When Co2PdAl3 (P4/mmm) is calculated with DFT-r2SCAN, the lattice constant a is 2.806 Å, the lattice constant c is 9.347 Å, the density is 6.887 g/cm³, the mean distance to the nearest neighbour is 2.490 Å and the shortest distance between two atoms is 2.455 Å.

We ran DFT-HSE06 on the (010) surface of ThZrTiO6 (Cm) (7.8 Å film) and found that its ionization energy is 7.13 eV.

When neutral rhodium on the antimony site (site 3 of 3) in La<sub>2</sub>Rh<sub>3</sub>AuSb<sub>4</sub> (P-4m2) (30-atom cell, from the pure elements) is calculated with r2SCAN+SOC (remark: doubtful: it includes the strain energy of another functional's geometry), the defect formation energy is 2.44 eV.

When a scandium substitutional on zirconium in Zr<sub>3</sub>TiWSi<sub>3</sub> (P-6c2) (1 in 12) is calculated with r2SCAN-L (remark: doubtful: it includes the strain energy of another functional's geometry), the substitution energy is -0.03 eV.

When a (100)-oriented Ti<sub>2</sub>Ta<sub>5</sub> surface (I4/mmm) (4.9 Å film) is calculated with DFT-PBEsol, the surface energy is 2.41 J/m2.

When a molybdenum substitutional on niobium in a sheet of PdNb<sub>2</sub>Te<sub>6</sub> (1 in 6) is calculated with DFT-PBEsol, the substitution energy is 0.99 eV.

We ran HSE12s+SOC on a (100)-oriented BaCuGe<sub>3</sub> surface (I4mm) (6.8 Å film) (remark: doubtful: it includes the strain energy of another functional's geometry) and found that its surface energy is 0.66 J/m2.

We ran DFT-PBEsol on MgSbSe2Br (C2/m) (remark: doubtful) and found that its hole mass (harmonic mean over directions) is 1.202 m_e.

When a (100)-oriented GeSiCSn surface (Pmm2) (5.4 Å film) is calculated with DFT-r2SCAN, the density of states within about 0.2 eV of the Fermi level is 0.448 states/eV per atom.

When Mn<sub>5</sub>FeGe<sub>3</sub> (P6<sub>3</sub>/mcm) is calculated with DFT-HSE06, the density of states within about 0.4 eV of the Fermi level is 0.300 states/eV per atom, the spin polarisation near the Fermi level is -45.56 % and the largest spin moment on one atom is 3.582 μB.

We ran DFT-PBEsol on a (11-20)-oriented CuO<sub>2</sub>Br surface (R-3m) (9.4 Å film) and found that its mean distance to the nearest neighbour is 1.942 Å, its distance between the film's outermost nuclei is 7.970 Å and its shortest distance between two atoms is 1.857 Å.

When a copper substitutional on nickel in La<sub>6</sub>NiSn<sub>2</sub> (Fm-3m) (1 in 4) is calculated with rev-vdW-DF2, the density of states within about 0.4 eV of the Fermi level is 1.000 states/eV per atom.

When Sc substituting for Nb (12-fold site) in Nb5As4 (I4/m) (1 in 15) is calculated with DFT-r2SCAN, the lattice constant a is 9.924 Å, the lattice constant c is 3.478 Å, the mean distance from the doped site to its 12 nearest neighbours is 2.907 Å and the change in volume per atom is 0.961 %.

We ran SevenNet-0+D3(BJ) (machine-learned potential) on ordered Cd<sub>0.5</sub>Hg<sub>0.5</sub>Se (Cm) and found that its shear modulus (Hill average) is 9.75 GPa, its Young's modulus (Hill average) is 27.44 GPa, its Poisson's ratio (Hill average) is 0.407, its longitudinal speed of sound in a polycrystal is 3.048 km/s, its transverse speed of sound in a polycrystal is 1.208 km/s and its elastic Debye temperature is 132.2 K.

When Ba<sub>2</sub>PdGe (R3m) is calculated with HISS, the density of states within about 0.2 eV of the Fermi level is 0.419 states/eV per atom and the mean Fermi velocity is 4.235 10⁵ m/s.

When a neutral gallium-site vacancy (next to 1 As and 3 P) in In<sub>6</sub>Ga<sub>2</sub>P<sub>3</sub>As<sub>5</sub> (P1) (32-atom cell, from the pure elements) is calculated with SCAN+rVV10 (remark: doubtful: it includes the strain energy of another functional's geometry), the defect formation energy is 4.07 eV.

We ran DFT-r2SCAN on a (010)-oriented WInO<sub>4</sub> surface (Cmmm) (3.5 Å film) and found that its density of states within about 0.2 eV of the Fermi level is 0.601 states/eV per atom.

When a neutral oxygen-site vacancy (site 2 of 2) in BaMoO<sub>3</sub> (R-3m) (30-atom cell) is calculated with DFT-PBEsol (remark: doubtful), the net spin moment of the cell is 0.000 μB.

We ran DFT-r2SCAN on a cadmium substitutional on titanium in TiCoSi (P-62m) (1 in 9) and found that its substitution energy is 3.10 eV.

When Sn<sub>5</sub>Ge<sub>5</sub>Si<sub>2</sub> (Pm) is calculated with r2SCAN-L, the density of states within about 0.4 eV of the Fermi level is 0.056 states/eV per atom.

We ran BLYP on CdZn2SSe2 (I-4m2) and found that its hole mass (harmonic mean over directions) is 0.242 m_e.

When RuRh<sub>2</sub>Co (P4/mmm) is calculated with DFT-r2SCAN (remark: doubtful), the bulk modulus is 255 GPa.

When MoReS<sub>3</sub>Te (Pm) is calculated with r2SCAN+D3(BJ), the energy of formation is -0.55 eV/atom.

We ran rev-vdW-DF2 on a (001)-oriented pyrite-type lithium superoxide surface (4.8 Å film) and found that its density of states within about 0.2 eV of the Fermi level is 0.926 states/eV per atom.

When a (100)-oriented manganese monoboride surface (Cmcm) (4.4 Å film) is calculated with DFT-HSE06, the net moment is 1.72 μB/atom.

We ran optB88-vdW on a lead substitutional on hafnium in Hf<sub>6</sub>CN (P-31c) (1 in 24) and found that its density of states within about 0.4 eV of the Fermi level is 0.654 states/eV per atom.

When the (100) surface of FrPbBi (Imm2) (10.3 Å film) is calculated with DFT-HSE06, the electron affinity is 2.54 eV.

We ran N12-SX on a (001)-oriented IrPTe surface (P2<sub>1</sub>/c) (6.0 Å film) (remark: doubtful: it includes the strain energy of another functional's geometry) and found that its surface energy is 1.15 J/m2.

We ran DFT-PBEsol on Y2C3N6 (C2/m) and found that its energy of formation is -0.84 eV/atom.

When Hf<sub>2</sub>SnGeO<sub>8</sub> (I-4m2) is calculated with DFT-HSE06, the density is 7.688 g/cm³, the mean distance to the nearest neighbour is 1.877 Å, the lattice constant a is 6.700 Å, the lattice constant c is 6.507 Å, the mean distance from Ge to its 4 nearest neighbours is 1.750 Å and the mean distance from Sn to its 4 nearest neighbours is 1.912 Å.

We ran DFT-HSE06 on tetragonal hafnium(IV) oxide and found that its theoretical band gap is 6.34 eV. When HfO2 (P21/c) is measured, the band gap is 5.9 eV.

When a (110)-oriented Y<sub>5</sub>RuIr<sub>4</sub> surface (P4/mmm) (7.2 Å film) is calculated with DFT-PBEsol (remark: doubtful), the density of states within about 0.2 eV of the Fermi level is 0.649 states/eV per atom.